Computed values

When double perovskite Ba2MgTeO6 is calculated with SCAN+rVV10, the calculated widest gap in the density of states around EF is 2.705 eV and the calculated HOMO-LUMO energy gap ΔEHL is 2.705 eV.

We ran EAM (force field) on Fe2Ni5 [C2/m] (remark: without LO-TO splitting) and found that its maximum zone-center phonon frequency (no LO-TO splitting) is 439 cm^-1.

When a (001)-oriented surface of MnAu5Cu6 intermetallic [Immm] (thickness t = 5.9 Å) is calculated with PBEsol, the D(E) averaged from about 0.2 eV below to about 0.2 eV above EF is 0.414 states/eV per atom and the maximum spin magnetic moment on a single atom is 3.797 μB.

When Ga3BN2P2 [P3m1] is calculated with PBEsol, the softest optical mode frequency at q = 0 (negative if unstable) is 68.72 cm^-1.

We ran r²SCAN+rVV10 on neutral lithium in an interstitial position (Li_i) in chromium manganese zinc fluoride (Cr2MnZnF8) [C2/m] (simulation box of 24 atoms) (remark: not the ground state) and found that its net spin magnetisation per cell is 25 μB and its maximum spin magnetic moment on a single atom is 4.376 μB.

As measured, ZrIrSb (F-43m) has an optical gap of 1.9 eV (diffuse reflectance). We ran vdW-DF3-opt2 on ZrIrSb [P-42m] and found that its calculated E_gap is 0.0 eV.

When a (010)-oriented surface of InAl3P2As2 [Cm] (thickness t = 8.0 Å) is calculated with HSE06, the average nearest-neighbor distance is 2.386 angstrom, the slab thickness between the outermost nuclei is 6.572 angstrom and the shortest interatomic distance is 2.317 angstrom.

We ran HISS+SOC on Ti2SiSb3 [P-4m2] and found that its D(E) averaged from about 0.4 eV below to about 0.4 eV above EF is 0.292 states/eV per atom.

When barium tantalum nitride (Ba2TaN3) [C2/c] is calculated with HSE12s, the calculated E_gap is 3.0 eV.

We ran r2SCAN on Cd6S5O [R3] and found that its harmonic mean of the directional hole effective masses is 0.380 mₑ and its alloy formation enthalpy from the P63mc parent compounds CdO and CdS is 24.47 meV/atom.

We ran HSE06 on silver replacing nickel (Ag_Ni) (4-fold site) in yttrium ruthenium nickel silicide (Y2RuNi3Si4) [P-4m2] (1 of 12 replaced) and found that its D(E) averaged from about 0.4 eV below to about 0.4 eV above EF is 0.280 states/eV per atom.

When FeRh2Al3 intermetallic [P4/mmm] is calculated with rMS-RPBEl, the D(E) averaged from about 0.4 eV below to about 0.4 eV above EF is 0.429 states/eV per atom.

When a (010)-oriented surface of vanadium silicide (V5Si) [Cmmm] (thickness t = 12.2 Å) is calculated with HSE12s, the D(E) averaged from about 0.2 eV below to about 0.2 eV above EF is 0.628 states/eV per atom.

We ran r2SCAN on copper replacing molybdenum (Cu_Mo) (site 1 of 2) in beta-magnesium molybdate [C2/m] (1 of 4 replaced) (remark: doubtful: two programs disagree under PBEsol) and found that its maximum spin magnetic moment on a single atom is 0.882 μB.

When a (100)-oriented surface of titanium rhodium silicide (TiRhSi) [Pnma] (thickness t = 6.2 Å) is calculated with rev-vdW-DF2, the electron work function is 3.2 eV.

When Sc4IrNi2Zn intermetallic [R-3m] is calculated with r²SCAN+rVV10, the D(E) averaged from about 0.4 eV below to about 0.4 eV above EF is 0.595 states/eV per atom.

When neutral interstitial copper (Cu_i) in CaY2Cu6 intermetallic [P6/mmm] (relative to the pure elements, supercell of 27 atoms) is calculated with OFR2 (remark: doubtful: it includes the strain energy of another functional's geometry), the ΔEf is 0.6 eV.

We ran HSE06 on tellurium replacing bromine (Te_Br) (next to 2 Ca) in rubidium calcium bromide (Rb2CaBr4) [C2/m] (1 of 20 replaced) (remark: doubtful: two programs disagree under PBEsol) and found that its maximum spin magnetic moment on a single atom is 0.652 μB.

In experiments on Al0.5Ga0.5Sb (alloy, F-43m), the Knoop hardness is 335 kgf/mm² (polycrystal). We ran PBEsol on gallium aluminum antimonide (GaAlSb2) [Pca2_1] and found that its G_Hill is 29.66 GPa, its Hill Young's modulus EH is 74.82 GPa, its ν_VRH is 0.261, its Vickers hardness (empirical model) is 4.478 GPa, its longitudinal wave velocity of the polycrystalline aggregate is 4.126 km s⁻¹ and its transverse elastic wave velocity in the polycrystal is 2.345 km s⁻¹.

When the (100) surface of VHfTaO6 [P42nm] (9.5 Å film) is calculated with PBEsol, the net magnetic moment μ is 0.2 Bohr magnetons per atom.

We ran PBEsol on Sc4P2SbAsO16 [Immm] and found that its alloy formation enthalpy from the Cmmm parent compounds Sc2PSbO8 and Sc2PAsO8 is 2.821 meV/atom.

We ran r2SCAN on neutral nitrogen in an interstitial position (N_i) in Hf4GeC2Bi [P-6m2] (simulation box of 32 atoms) and found that its max. displacement of host atoms is 0.098 angstrom.

When Pb substituting for Ge in SrMgIrGe2 [I-4m2] (1 in 10) is calculated with r²SCAN+SOC (remark: doubtful: it includes the strain energy of another functional's geometry), the ΔE_sub is 0.8 eV.

When lead replacing bismuth (Pb_Bi) in bismuth vanadate [C2] (1 of 4 replaced) is calculated with HSE06, the lattice parameter a is 7.991 angstrom, the cell length b is 5.901 angstrom, the c-axis lattice parameter is 5.379 angstrom, the mean distance between the dopant and its 4 nearest neighbours is 2.195 angstrom and the ΔV/V (per-atom volumes) is 4.426 %.

When Ag2Au3Sn intermetallic [C2] is calculated with mTASK, the D(E) averaged from about 0.4 eV below to about 0.4 eV above EF is 0.263 states/eV per atom.

We ran PBEsol on a slab model of the (101) surface of Ti3TaMn2 intermetallic (~11 Å thick, indexed on the ordered crystal's axes, outermost Mn replaced by Cu) and found that its electron work function is 4.0 eV.

We ran PBEsol on Ni3AuIn8 intermetallic [Ibam] and found that its D(E) averaged from about 0.4 eV below to about 0.4 eV above EF is 0.463 states/eV per atom.

We ran r²SCAN+D3(BJ) on substitutional yttrium (Y_Sn) in α-tin [Fd-3m] (1 of 32 replaced) (remark: doubtful) and found that its ΔE_sub is 0.8 eV.

We ran HSE06 on a (100)-oriented surface of hafnium aluminum silicide (Hf2AlSi2) [Immm] (thickness t = 3.8 Å) and found that its calculated E_gap is 0.0 eV.

When the (100) surface of Ag2SiS3 [Cmc21] (11.4 Å film) is calculated with HLE17, the EA is 4.7 eV.

We ran PET-MAD-S 1.6 (machine-learned potential) on Ta2Ru [I4/mmm] and found that its V/N is 16 Å^3/atom.

We ran r2SCAN on a neutral silver vacancy defect (Vac_Ag) (site 4 of 5) in Ag12CuIn3 intermetallic [P4/mmm] (relative to the pure elements, supercell of 32 atoms) and found that its ΔEf is 0.7 eV.